DFT results

We ran GGA-PBE on half-Heusler HfCoSb [F-43m] and found that its heat of formation is -0.68 eV atom⁻¹.
When spinel CdCr2Se4 [Fd-3m] is calculated with vdW-DF3-opt2, the spin magnetic moment of Cr is 2.84 μB.
When orthorhombic chromium arsenide is calculated with optB86b-vdW, the cell parameter a is 5.509 angstrom, the b lattice parameter is 3.598 angstrom and the unit cell dimension c is 6.080 angstrom. When it is measured, a = 5.652, b = 3.465, c = 6.209 Å (powder X-ray diffraction, on the paper's own axes).
We ran revPBE on rutile stannic oxide (remark: of the electrons alone, at long wavelengths) and found that its index of refraction is 2.22 and its birefringence is 0.0574. When SnO2 (P42/mnm) is measured, the refractive index is 1.996 (tetragonal, at 589 nm) and the size of the birefringence is 0.096 (cassiterite (tetragonal)).
We ran HSEsol on Cs2SnI6 [Fm-3m] and found that its theoretical Eg is 0.89 eV.
When uranium monoxide [Fm-3m] is calculated with rVV10, the net magnetic moment μ is 1.03 μ_B/atom.
We ran G0W0@r2SCAN, plus r2SCAN's shift by spin-orbit coupling on diamond-cubic germanium (with r2SCAN cell and atomic positions) and found that its theoretical direct band gap is 0.68 eV.
We ran RPBE on rock-salt lead(II) telluride and found that its K0 is 34 GPa. Experimentally, it has a bulk modulus of 41 GPa (rock-salt).
We ran PBE+D3 on zircon-type cerium orthovanadate and found that its K0 is 111 GPa. When it is measured, the bulk modulus is 125 GPa (zircon, powder, 300 K, high-pressure synchrotron XRD).
We ran GGA-PBE on CsCdInTe3 [C2/c] and found that its theoretical Eg is 1.19 eV. In the lab, it shows a band gap of 1.78 eV (direct).
When B27 titanium monosilicide is calculated with PBE+D3, the atomic volume is 14.3 Å³ per atom.
We ran BLYP on jadarite (NaLiHSiB3O8) and found that its atomic volume is 10.5 Å³ per atom. Experiment gives it a volume of 9.90 Å³/atom (298 K, diffraction).